Formula; Space group; Case; Theory; Remark; Result; measured
Sc3Bi2; No. 166; -; DFT-HSE06; -; calculated band gap 0.00 eV; -
CdZn3S3Te; P3m1; -0.75% uniaxial strain along [1-100]; Stillinger-Weber (force field); without LO-TO splitting; top optical phonon 443 cm⁻¹; -
AgAlS2; R-3m; -; r²SCAN50; -; calculated band gap 5.12 eV; AgAlS2 (chalcopyrite, I-42d): band gap 3.13 eV
Sn2TiS3Se3; P3m1; -; DFT (LDA); -; energy of formation -0.67 eV per atom; -
Mg2Zn2SSe3; No. 156; -1% uniaxial strain along [11-20]; DFT-r2SCAN; -; "lowest optical phonon at the zone centre (negative if imaginary) 39.86 cm⁻¹; mean electronic relative permittivity 5.063; long-wavelength refractive index (mean over directions) 2.250"; -
SrZn2Ge2; C2/m; -; WC; -; density of states within about 0.2 eV of the Fermi level 0.169 states/eV per atom; -
fcc elemental silver; -; +1.5% biaxial strain in the (110) plane; SCC-DFTB (tight binding); -; "density of states within about 0.2 eV of the Fermi level 0.339 states/eV per atom; mean Fermi velocity 11.66 10⁵ m/s; energy relative to the unstrained cell 2.857 meV/atom; mean in-plane stress, positive in tension 1.632 GPa"; -
ordered Mg0.5Hg0.5Se; No. 122; -2% uniaxial strain along [001]; DFT-r2SCAN; -; calculated band gap 1.17 eV; -
Rb4HClBr2; P2/m; -3% uniaxial strain along [001]; HSE06+BSE; -; "binding energy of the lowest direct exciton 1.383 eV; energy of the lowest bright exciton 3.339 eV; refractive index at 589 nm with excitons 1.845"; -
PtAg3; No. 221; -; OFR2; -; energy of formation -0.01 eV per atom; -
Nb3Mo3SnGe; No. 146; -; DFT-r2SCAN; -; density of states within about 0.2 eV of the Fermi level 0.381 states/eV per atom; -
aluminium arsenate (AlAsO4); No. 65; -; SevenNet-0 (machine-learned potential); -; energy of formation -1.99 eV per atom; AlAsO4 (P3121): formation enthalpy -1431.1 kJ/mol (298.15 K)
Ag2CaPbBr6; R3; -; LC-ωPBE+SOC; -; bulk modulus 29 GPa; -
KNbS3; No. 148; -; MACE-MPA-0 (machine-learned potential); -; bulk modulus 24 GPa; -
In5NAs3Sb; No. 160; at 0.5 GPa; SevenNet-0 (machine-learned potential); -; volume 27.5 Å³ per atom; -
Sc2IrAg; No. 225; -; DFT (LDA); -; "density of states within about 0.2 eV of the Fermi level 0.616 states/eV per atom; mean Fermi velocity 4.732 10⁵ m/s"; -
CsLiCdS2; P3m1; -; DFT-PBEsol; -; "lowest optical phonon at the zone centre (negative if imaginary) 54.84 cm⁻¹; mean electronic relative permittivity 4.864; long-wavelength refractive index (mean over directions) 2.205"; -
γ′-TiCo3; -; -2.4% biaxial strain in the (110) plane; MS-B86bl; doubtful; volume 11.2 Å³ per atom; unstrained TiCo3 (Pm-3m): volume 11.38 Å³/atom (diffraction)
NiAuIn4; No. 123; -; SevenNet-0 (machine-learned potential); -; lowest optical phonon at the zone centre (negative if imaginary) 54.22 cm⁻¹; -
orthorhombic barium disilicide; -; -; DFT-r2SCAN; doubtful; "mean electronic relative permittivity 10.32; long-wavelength refractive index (mean over directions) 3.213"; -
W2Ta3; No. 12; -; DFT-PBEsol; without LO-TO splitting; top optical phonon 186 cm⁻¹; -
LaYGaSi; No. 38; -; DFT-PBEsol; -; energy of formation -0.74 eV per atom; -
SnGeTiO6; No. 149; on the lattice of SnGeSiO6; revPBE0; without LO-TO splitting; top optical phonon 847 cm⁻¹; -
SrRuZn; No. 187; -; DFT-HSE06; -; volume 22.6 Å³ per atom; -
HgMg3S3Se; No. 160; -; r²SCAN+D3(BJ); -; volume 24.0 Å³ per atom; -
K2CdGeSe4; I-42m; -; DFT-r2SCAN; -; mean electron mass 0.49 electron masses; -
MgScNO; No. 123; -; HSEsol; -; volume 10.4 Å³ per atom; -
Co5Al; No. 65; -; DFT-PBEsol; without LO-TO splitting; top optical phonon 356 cm⁻¹; -
SbScSe2Te; No. 8; -; r²SCAN+D3(BJ); -; "density 5.386 g/cm³; mean distance to the nearest neighbour 2.720 Å; lattice constant a 19.67 Å; lattice constant b 3.962 Å; lattice constant c 7.191 Å; β of the conventional cell 95.53 °"; -
ZrMoSi2; No. 11; -; DFT-HSE06; -; density of states within about 0.2 eV of the Fermi level 0.226 states/eV per atom; -
LaCuS2; No. 156; +0.75% shear strain between [0001] and [1-100]; BEEF-vdW; -; calculated smallest direct gap 1.858 eV; -
SrMg2PAs; No. 8; -; DFT-HSE06; -; calculated band gap 1.98 eV; -